DFT results

## Cu2GaAlO4 (Pmma), neutral fluorine interstitial, 32-atom cell, from the pure elements
HSE results
remark: doubtful: it includes the strain energy of another functional's geometry
energy of formation: -0.99 eV

## CoPdNi2 (P-6m2), copper substitutional on palladium, 1 in 9
r²SCAN results
a-axis lattice constant: 2.566 Å
c-axis lattice parameter: 8.251 Å
average distance from the dopant site to its 12 nearest neighbors: 2.586 Å
per-atom volume change ΔV/V0: -0.945 %

## FeCo3Pd3 (Imm2), (010) surface, 5.3 Å film
HSE results
remark: doubtful: the run may have ended in a false, metastable or unconverged electronic or spin state
electron work function: 4.36 eV

## GeSe2 (Fdd2), Re substituting for Ge (site 1 of 2), 1 in 12
TM results
remark: doubtful: it includes the strain energy of another functional's geometry
energy of substitution: 1.51 eV

## YAlGe (I4/mmm), neutral vacant aluminum site, 30-atom cell
mTASK results
density of states within about 0.4 eV of the Fermi energy: 0.287 states/eV per atom

## LiBeN (P2_1/c)
r²SCAN results
average volume per atom: 8.4 Å^3/atom
measured: volume = 8.58 Å³/atom (diffraction)

## BSeS (P-1)
rVV10 results
effective mass of electrons: 1.74 m0

## CsLiI2 (Immm), (001) facet, 8.6 Å film
MGGAC results
theoretical lowest direct band-gap energy E_dir: 5.017 eV

## Ta6NbCo6 (R-3m)
r²SCAN results
frequency of the lowest Γ-point optical mode (negative values denote imaginary frequencies): 67.79 cm-1

## In2Au2Sn (P2_1/m)
HISS+SOC results
density of states within about 0.2 eV of the Fermi energy: 0.267 states/eV per atom

## CuHf2Bi3 (P-4m2), antimony substitutional on bismuth (8-fold site), 1 in 12
r²SCAN results
density of states within about 0.4 eV of the Fermi energy: 0.530 states/eV per atom

## SrCaAg2As2 (P-3m1)
HISS results
theoretical bandgap: 0.71 eV

## SrCuSeF (P4/nmm)
r²SCAN results
average volume per atom: 18.2 Å^3/atom
measured: volume = 18.25 Å³/atom (diffraction)

## Fr2BiF6, (10-11)-cut slab, about 8 Å thick (on the ordered crystal's own axes)
HISS results
theoretical bandgap: 0.00 eV

## barium disilicide (P6/mmm), rubidium substitutional on barium, 1 in 12
HSE results
remark: doubtful: it includes the strain energy of another functional's geometry
energy of substitution: 1.78 eV

## YLuS3 (Cmcm)
PET-MAD-S 1.6 (machine-learned potential) results
average volume per atom: 22.0 Å^3/atom

## Sc3PdAl3Si2 (P31m), tin substitutional on silicon, 1 in 6
HSEsol results
remark: doubtful: the average over energy may be far from the value at the Fermi level itself, and can even change the other way
density of states within about 0.4 eV of the Fermi energy: 0.326 states/eV per atom

## MoWTi4Al6 (Cm)
r²SCAN results
density of states within about 0.4 eV of the Fermi energy: 0.675 states/eV per atom
WTi2Al3–MoTi2Al3 mixing energy (Amm2 endmembers as reference): -0.099 meV atom⁻¹

## thallium tin trichloride (R3c), bismuth substitutional on tin, 1 in 6
GGA-PBEsol results
remark: doubtful: the moment doesn't fit the electron count, so bands are partly filled on this k-mesh
theoretical max. energy gap near EF: 1.338 eV
theoretical HOMO-LUMO gap: 0.000 eV

## Ag5In4 (P-1)
r2SCAN+D3(BJ) results
formation energy per atom: -0.01 eV per atom

## Al2Cu, (010) film, about 8 Å thick ({110} on the underlying cubic axes), with Co for the outermost Cu
r²SCAN results
remark: doubtful
density of states within about 0.2 eV of the Fermi energy: 0.424 states/eV per atom

## bcc molybdenum, lithium substitutional, 1 in 32
r²SCAN results
remark: doubtful
density of states within about 0.4 eV of the Fermi energy: 0.554 states/eV per atom

## Mo8Ru (I4/mmm), neutral vacant molybdenum site (next to 6 Mo and 2 Ru), 27-atom cell
r²SCAN results
density of states within about 0.4 eV of the Fermi energy: 0.730 states/eV per atom

## sodium calcium pyrophosphate (P-1), neutral vacant sodium site (6-fold site), 48-atom cell, from the pure elements
HSE results
remark: doubtful: it includes the strain energy of another functional's geometry
energy of formation: 5.88 eV

## FeCo4Pt, (10-10)-cut slab, about 10 Å thick, with Ni for the outermost Co
HSE results
electron work function: 4.31 eV

## Mg3SeTe2 (Cc), (010) facet, 6.7 Å film
HSE results
theoretical bandgap: 3.14 eV

## calcium fluoride (P-62m)
LDA results
theoretical max. energy gap near EF: 6.831 eV
theoretical HOMO-LUMO gap: 6.831 eV
measured: CaF2 (Fm-3m): band gap = 11.8 eV

## In4GaP4As (I-4m2), (100) surface, 4.1 Å film
vdW-DF2 results
electron affinity χ: 4.25 eV

## ZrZnGa2 (P4/mmm), neutral vacant zinc site, 32-atom cell
HSE results
density of states within about 0.4 eV of the Fermi energy: 0.216 states/eV per atom

## In2Al4P5Sb (P3m1), neutral Cu interstitial, 36-atom cell, from the pure elements
GGA-PBEsol results
energy of formation: 1.43 eV

## Y3RhPd2Ga3 (P-62m)
HSE results
density of states within about 0.4 eV of the Fermi energy: 0.558 states/eV per atom

## B5N2PAs2 (Cm), neutral vacant nitrogen site (site 1 of 2), 30-atom cell
DD-r2SCANH results
remark: doubtful
theoretical max. energy gap near EF: 0.842 eV